DFT results

Q: What does rev-vdW-DF2 give for Ca₄MgAg in P4/mmm, No. 123?
A: The density of electronic states g(E) within roughly 0.4 eV on either side of the Fermi level is 0.868 states/eV per atom.

Q: What does hybrid DFT (HSE06) give for Au substituting for Pt in IrPtCuAl in F-43m (1 in 8) (remark: doubtful: it includes the strain energy of another functional's geometry)?
A: The substitution energy is 1.1 eV.

Task: estimate the DFT (PBEsol) result for InGa₃AlP₅ in Cm, No. 8.
Answer: polycrystalline longitudinal sound velocity 5.992 km/s, transverse sound velocity vt of the polycrystalline aggregate 3.411 km/s and Debye temperature derived from elastic moduli 408.1 K

Task: estimate the DFT (r2SCAN) result for a (112̄0)-oriented TaNb₂VN₄ surface in P6̄m2, No. 187 (thickness t = 7.2 Å) (remark: doubtful).
Answer: calculated band gap Eg 0.0 eV

Task: estimate the r2SCAN+rVV10 result for a (010)-oriented Ni₅Si₂ surface in Cccm, No. 66 (thickness t = 11.0 Å).
Answer: work function 4.6 eV

Q: What does MACE-MPA-0 (machine-learned potential) give for I substituting for S in V5S4 in I4/m (1 in 12)?
A: The substitution energy is 2.6 eV.

Q: What does DFT-LDA give for Cs₃RbCd₂Pb₂ in Pm, No. 6?
A: The calculated energy of the lowest unoccupied state relative to the highest occupied state is 0.186 eV.

Task: estimate the hybrid DFT (HSE06) result for a (110)-oriented Y₂SiS surface in I4₁/amd, No. 141 (thickness t = 9.9 Å).
Answer: density of electronic states g(E) within roughly 0.2 eV on either side of the Fermi level 0.310 states/eV per atom

Q: What does r2SCAN+D3(BJ)-ATM give for the neutral point defect Ga_Zn (4-fold site) in YZn₂Ga₂ in P4/nmm, No. 129 (supercell size: 30 atoms)?
A: The density of electronic states g(E) within roughly 0.4 eV on either side of the Fermi level is 0.222 states/eV per atom.

Q: What does DFT (r2SCAN) give for the (110) surface of Ti4IrAu in P4/mmm (4.3 Å film)?
A: The density of electronic states g(E) within roughly 0.2 eV on either side of the Fermi level is 1.585 states/eV per atom.

Task: estimate the HSEsol result for a (001)-oriented NbNi₂ surface in Cmcm, No. 63 (thickness t = 11.0 Å) (remark: doubtful: it includes the strain energy of another functional's geometry).
Answer: γ_surf 2.3 J/m2

Task: estimate the hybrid DFT (HSE06) result for MgAl2SeS3 in Cm.
Answer: calculated band gap Eg 3.6 eV

Task: estimate the hybrid DFT (HSE06) result for In substituting for Sr in tetragonal SrTiO3 in I4/mcm (1 in 8) (remark: doubtful: the moment doesn't fit the electron count, so bands are partly filled on this k-mesh).
Answer: calculated maximum bandgap in the neighbourhood of the Fermi energy 3.538 eV, calculated energy of the lowest unoccupied state relative to the highest occupied state 0.000 eV, total magnetic moment per cell 0.501 μ_B and maximum local spin moment 0.055 μ_B
In the lab, undoped SrTiO3 (perovskite, I4/mcm) shows a band gap of 3.22 eV (single crystal, 8 K, photoluminescence).

Q: What does DFT-LDA give for Ba₃Rh₃CuIr₂Sn₆ in F222, No. 22 (remark: doubtful: it includes the strain energy of another functional's geometry)?
A: The ΔH_mix relative to BaRhIrSn₂ (I4̄m2) and BaRhCuSn₂ (I4̄m2) is -2.390 meV/atom.

Task: estimate the optB88-vdW result for TiSe in P-6m2.
Answer: density of electronic states g(E) within roughly 0.4 eV on either side of the Fermi level 0.426 states/eV per atom

Task: estimate the DFT (r2SCAN) result for Mg3Y3AgCuZn in P-6.
Answer: density of electronic states g(E) within roughly 0.4 eV on either side of the Fermi level 0.778 states/eV per atom

Q: What does PBEsol0 give for the point defect S_O (site 4 of 4) in Dion–Jacobson CsBiNb₂O₇ (with 3.57% sulfur)?
A: The calculated maximum bandgap in the neighbourhood of the Fermi energy is 3.808 eV and the calculated energy of the lowest unoccupied state relative to the highest occupied state is 3.808 eV.

Q: What does DFT (r2SCAN) give for PbCdSn₂Se₄ in Cccm, No. 66?
A: The cell volume per atom is 27 Å^3/atom.

Task: estimate the DFT (r2SCAN) result for B substituting for C (site 2 of 2) in Hf4GaC3 in P63/mmc (1 in 18).
Answer: a-axis length 3.300 angstrom, c lattice constant 24.56 angstrom, average distance from the impurity site to the 6 nearest atoms 2.340 angstrom and volumetric strain based on volume per atom 0.608 %

Q: What does DFT (PBEsol) give for Mn substituting for Pt in PtPdCuSn in I-4m2 (1 in 8)?
A: The density of electronic states g(E) within roughly 0.4 eV on either side of the Fermi level is 0.387 states/eV per atom, the spin polarisation in the vicinity of the Fermi level is -5.63 %, the total magnetic moment per cell is 2.443 μ_B and the maximum local spin moment is 3.134 μ_B.

Task: estimate the OFR2 result for the point defect As_Si in Au₂Si in Fm3̄m, No. 225 (1-in-16 replacement).
Answer: density of electronic states g(E) within roughly 0.4 eV on either side of the Fermi level 0.380 states/eV per atom

Task: estimate the DFT (r2SCAN) result for Hf2CoNi6 in C2/m.
Answer: a-axis length 4.643 angstrom, lattice parameter b 8.070 angstrom, c lattice constant 6.232 angstrom, density ρ 11.34 g/cm^3, average distance from each atom to its closest neighbor 2.442 angstrom and β (conventional cell) 105.5 degrees

Q: What does hybrid DFT (HSE06) give for Ge₄Si₅C₃ in P3m1, No. 156?
A: The density of electronic states g(E) within roughly 0.4 eV on either side of the Fermi level is 0.115 states/eV per atom.

Q: What does DFT (PBEsol) give for Pd₈CuIn₂ in C2/m, No. 12?
A: The density of electronic states g(E) within roughly 0.4 eV on either side of the Fermi level is 0.665 states/eV per atom, the G_VRH is 50.97 GPa, the E_VRH is 139.2 GPa, the Poisson's ratio (Hill) is 0.366, the polycrystalline longitudinal sound velocity is 4.594 km/s and the transverse sound velocity vt of the polycrystalline aggregate is 2.115 km/s.